First-principles data

Calculations on GaAlAs2 (space group Cm) with evGW@r2SCAN yield a calculated smallest direct gap of 2.015 eV.
With PBE0, we obtain for In3Ga2Al2P7 (space group R3m) a calculated smallest direct gap of 2.442 eV.
With HSEsol, we obtain for SrLu2O4 (space group Fd-3m) a calculated smallest direct gap of 5.064 eV.
With LDA, we obtain for Zr3SnO8 (space group P-43m) a calculated smallest direct gap of 4.037 eV.
Calculations on CaS2 (space group I4/mcm) with r2SCAN yield a calculated smallest direct gap of 2.435 eV.
Calculations on KSrBi (space group F-43m) with rSCAN yield a calculated smallest direct gap of 1.335 eV.
Calculations on Ti2HgCl4 (space group C2/m) (under 2 GPa pressure) with r2SCAN+D3(BJ) yield a calculated smallest direct gap of 0.374 eV.
Calculations on Mg2CdZn3Te6 (space group P3m1) (ε_biax = +0.8% in the (0001) plane) with mTASK yield a calculated smallest direct gap of 2.513 eV.
Calculations on KLiMg3O4 (space group Cm) with HSE06 yield a calculated smallest direct gap of 5.095 eV.
With SCAN+rVV10, we obtain for SiGe (space group P-6m2) (sheared by +1.2% between the [0001] and [11-20] axes) a calculated smallest direct gap of 0.998 eV.
Calculations on MgSnPAs (space group I212121) with HSE06 yield a calculated smallest direct gap of 1.672 eV.
Calculations on BaAgAuF6 (space group C2) with revPBE0 yield a calculated smallest direct gap of 3.384 eV.
Calculations on CuAuCdGeS3Te (space group P1) (at 2 GPa) with r2SCAN+D3(BJ) yield a calculated smallest direct gap of 0.809 eV.
Calculations on Cu4Zr2Se3S3 (space group Cm) (-4.5% biaxial strain parallel to (001), zero out-of-plane strain) with HSE06 yield a calculated smallest direct gap of 1.116 eV.
Calculations on TiSi2C3 (space group P3m1) (under 10 GPa pressure) with evGW0@r2SCAN yield a calculated smallest direct gap of 1.980 eV.
Experiment gives MgGeO3 (Pbca) an optical gap of 5.68 eV (polycrystal, 295 K, diffuse reflectance). Calculations on post-perovskite MgGeO3 (space group Cmcm) with LDA yield a calculated smallest direct gap of 2.912 eV.